{"formula": "NbW3Se8", "sg": "P-6m2", "case": "+2% biaxial strain in the (0001) plane", "xc": "rVV10", "volume [Å³ per atom]": 22.4}
{"formula": "Co2Pd", "sg": "P-3m1, no. 164", "case": "(0001) plane strained biaxially by -3%", "xc": "PBEsol", "computed band gap [eV]": 0.00}
{"formula": "Ni5Cu3Al4", "sg": "P3m1, no. 156", "case": "at 5 gigapascals", "xc": "EAM (force field)", "volume [Å³ per atom]": 12.4}
{"formula": "BiSb3SeTe5", "sg": "Cm", "case": "-2.4% biaxial strain in the (100) plane", "xc": "PBE+D3(BJ)", "energy relative to the unstrained cell [meV/atom]": 8.283, "mean in-plane stress, positive in tension [GPa]": -1.815}
{"formula": "TiNb", "sg": "Pm-3m", "xc": "PW91", "density of states within about 0.4 eV of the Fermi level [states/eV per atom]": 1.745}
{"formula": "PbFCl-type LaOI", "sg": "P4/nmm, no. 129", "xc": "LAK", "volume [Å³ per atom]": 28.2, "measured": "volume 26.12 Å³/atom (diffraction)"}
{"formula": "HfGeSi2O8", "sg": "I-4m2, no. 119", "xc": "PBE", "computed band gap [eV]": 1.31}
{"formula": "Ba2TiSnO6", "sg": "P4/mmm", "case": "-1% uniaxial strain along [001]", "xc": "PBEsol", "volume [Å³ per atom]": 13.2}
{"formula": "MgGeO2", "sg": "Cmc21, no. 36", "case": "-0.75% strain applied along the [010] axis", "xc": "rev-vdW-DF2", "mean electron mass [electron masses]": 0.42}
{"formula": "Nb2VN3", "sg": "P-3m1, no. 164", "case": "at 1.5 gigapascals", "xc": "LDA", "density of states within about 0.2 eV of the Fermi level [states/eV per atom]": 0.597}
{"formula": "ZnCd2F2Br4", "sg": "P4/mmm, no. 123", "xc": "PET-MAD-S 1.6 (machine-learned potential)", "bulk modulus [GPa]": 34}
{"formula": "CsV2PtAu", "sg": "P21/c, no. 14", "xc": "PBE", "energy of formation [eV per atom]": 0.32}
{"formula": "AgAsSe2", "sg": "R-3m, no. 166", "xc": "r2SCAN", "volume [Å³ per atom]": 21.4, "measured": "volume 22.54 Å³/atom (diffraction)"}
{"formula": "NbN", "sg": "I41md, no. 109", "xc": "rev-vdW-DF2", "bulk modulus [GPa]": 319, "measured": "NbN (hexagonal epsilon-NbN, P63/mmc): bulk modulus 360 GPa (powder, synchrotron XRD in diamond-anvil cell)"}
{"formula": "Zn3O4", "sg": "Fd-3m, no. 227", "xc": "PBEsol", "density [g/cm³]": 5.816, "mean distance to the nearest neighbour [Å]": 1.968, "lattice constant a [Å]": 8.407, "mean distance from the Zn site to its first shell of neighbours [Å]": 2.011}
{"formula": "MnFe4Ni11", "sg": "Cm, no. 8", "xc": "r2SCAN", "density of states within about 0.4 eV of the Fermi level [states/eV per atom]": 0.719, "spin polarisation near the Fermi level [%]": -59.45, "largest spin moment on one atom [μB]": 3.490}
{"formula": "PbSiGe2", "sg": "R3m, no. 160", "xc": "PBEsol", "energy of formation [eV per atom]": 0.23}
{"formula": "Eu6Os8Zn15", "sg": "Fm-3m", "xc": "PBE+U", "lattice constant a [Å]": 12.94}
{"formula": "ordered LiIn0.5Al0.5S2", "sg": "I-4, no. 82", "xc": "PET-MAD-S 1.6 (machine-learned potential)", "remark": "without LO-TO splitting", "top optical phonon [cm⁻¹]": 429}
{"formula": "ordered SnS0.6Se1.4", "sg": "Cm, no. 8", "xc": "PBE+D3(BJ)", "energy of formation [eV per atom]": -0.41}
{"formula": "Sr2BiNbO6", "sg": "I4/m, no. 87", "case": "at 5 gigapascals", "xc": "MACE-MPA-0 (machine-learned potential)", "volume [Å³ per atom]": 14.8}
{"formula": "TiS2", "sg": "P-3m1, no. 164", "xc": "r2SCAN", "density of states within about 0.2 eV of the Fermi level [states/eV per atom]": 0.102}
{"formula": "BeSc3PS4", "sg": "P-43m, no. 215", "xc": "PET-OMat-S (machine-learned potential)", "bulk modulus [GPa]": 76}
{"formula": "Na2Zn3Te4", "sg": "P-43m", "xc": "LDA", "bulk modulus [GPa]": 38}